SrNi5As3 (Cmcm), (001) surface, no spin by r2SCAN => surface energy σ 1.29 J/m2
K2InBi (Pbcm), (110) surface by r2SCAN+rVV10 => work function φ 2.36 eV
Ba4Y2Cu6NiO15 (Cmmm) by r2SCAN => incompressibility 120 GPa
intermetallic YMgAl(10-10) surface (P-62m, no. 189) by r2SCAN (remark: on the YMgAl side of (10−10), next to Al, Mg and Y) => energy of dissociatively adsorbed H₂ with adjacent fragments, using the r²SCAN functional -1.74 eV
Mn₂Ga₂S₅ (manganese gallium sulfide) (P-3m1, no. 164) by r2SCAN+U+rVV10 => D_calc 3.78 g/cm^3, decomposition energy ΔE_d (compound minus competing phases) 12 meV/atom [measured: density = 3.73 g/cm³ (trigonal)]
Sc3RhSi3 (Pnma), compare: mixture by RPBE against the same mixture relaxed again => RPBE energy relative to the mixture of competing phases -13 meV/atom
Bi3SbSe6 (P21/m), (10-1) surface by r2SCAN+D4 => surface energy σ 0.29 J/m2
intermetallic TbGa₃ (P6₃/mmc, no. 194) by r2SCAN => cell volume per atom 19.2 Å^3/atom [measured: TbGa3 (Pm-3m): volume = 19.67 Å³/atom (diffraction)]